First-principles data

crystal	space group	system	lab value	theory	remark	result
B4N3P	Pmm2	-	-	PBEsol	doubtful: the gap is so narrow that the bands may be crossed or inverted	calculated band gap 0.1 eV
ScAlO3 (scandium orthoaluminate)	R32	+2.4% [0001] uniaxial strain	-	PBE	-	mean transverse strain -0.534 %
BiCd3NAs2	P-6m2	-	-	CHGNet 0.3.0 (machine-learned potential)	-	volume 27 Å³/atom
Cd2ZnS2Se	P3m1	-	-	PBE0	-	calculated band gap 2.9 eV
PbHgSSe	Pmm2	-	-	PBE	-	energy of formation -0.2 eV/atom
BaGeO3 (barium metagermanate)	P6_3mc	-	-	PBEsol	-	volume 14 Å³/atom
γ-nickel	-	-	C12 = 154.9 GPa (fcc, 298 K), C44 = 125 GPa (cubic, single crystal, 298 K), ordered moment = 0.6 μB (fcc, for Ni, 0 K, neutron diffraction)	PBE+rVV10L	-	elastic constant C12 166.1 GPa; elastic constant C44 136.4 GPa; largest spin moment on one atom 0.626 μB
PtS2 (platinum disulphide)	P-3m1	+3% [1-100] uniaxial strain	PtS2 (P-3m1): highest zone-centre phonon = 343 cm⁻¹ (film, Raman)	r2SCAN+rVV10	doubtful: it relaxed to a cell whose proportions differ from the given one's by over 8%; without LO-TO splitting	top optical phonon 339 cm-1
WNiAl3	I4mm	at 2.5 GPa	-	PBE	-	change in volume -1.645 %
MoGeSi	Cmcm	+2% biaxial strain in the (010) plane	-	PBE	-	volume 15 Å³/atom
W2ZnCdO8	P2	biaxial ε∥ = +1.6%, (100) plane	-	PBEsol+U	-	calculated band gap 2.9 eV
TiSi2O6	C222	-3% biaxial strain in the (001) plane	-	PET-OMAD-S (machine-learned potential)	-	energy relative to the unstrained cell 8.923 meV/atom; mean in-plane stress, positive in tension -3.011 GPa
MoZrS4	P-6m2	biaxial ε∥ = -0.8%, (0001) plane	-	PBE+D3(BJ)	-	energy relative to the unstrained cell 1.756 meV/atom; mean in-plane stress, positive in tension -1.859 GPa
WHfCs2Cl6	P-3m1	-	-	PET-MAD-S 1.6 (machine-learned potential)	-	shear modulus (Hill average) 14.27 GPa; Young's modulus (Hill average) 35.81 GPa; elastic constant C11 28.86 GPa; elastic constant C12 12.40 GPa; elastic constant C13 19.42 GPa; elastic constant C33 92.89 GPa
Zn2SeTe	P3m1	-	-	Stillinger-Weber (force field)	-	elastic constant C44 28.31 GPa; Poisson's ratio (Hill average) 0.316; longitudinal speed of sound in a polycrystal 4.723 km/s; transverse speed of sound in a polycrystal 2.448 km/s; elastic Debye temperature 276.7 K
YBaPI2	P-6m2	at 6 GPa	-	r2SCAN+rVV10	-	lattice constant a 4.384 Å; lattice constant c 11.10 Å; density 4.595 g/cm³; mean distance to the nearest neighbour 3.000 Å; mean distance from the Ba site to its 6 nearest neighbours 3.313 Å